Computed values

HSE predicts that TcWTa₁₄Ba₈O₄₈ (No. 5) has a calculated VBM–CBM gap of 3.37 eV.
r2SCAN+rVV10 gives the (10-14) surface of PtSnI6 (R-3) a specific surface energy of 0.29 J m-2.
r²SCAN predicts that Zr3WRe5 (Cmcm) has a net magnetization of 0.00 μB/atom.
r²SCAN predicts that copper monoselenide (CuSe) (No. 164) (nonmagnetic calculation) has an atomic volume of 19.7 Å³ per atom. In the lab, CuSe (P63/mmc) shows a volume of 19.31 Å³/atom (diffraction).